TaSi5C6 (P3m1) by PBEsol → volume 11 Å³ per atom
PbRh4Mg4Si3 (I4mm, No. 107) by PBEsol → volume 17 Å³ per atom
wurtzite BeTe by WC → volume 22 Å³ per atom
zinc-blende AlN, -3% isotropic strain within the (001) plane by r2SCAN → volume 10 Å³ per atom [observed: unstrained AlN (P63mc): volume 10.43 Å³/atom (diffraction)]
TiSiCSn (R3m, No. 160) by r2SCAN → volume 18 Å³ per atom
ScNaTe2 (P-3m1) by PET-OMat-S (machine-learned potential) → volume 30 Å³ per atom
H3F2 (P1, No. 1), pressurized to 6 GPa by HSE06+D3(BJ) → volume 8 Å³ per atom
CrC (Fm-3m), -1.6% biaxial strain in the (110) plane by SOGGA → volume 8 Å³ per atom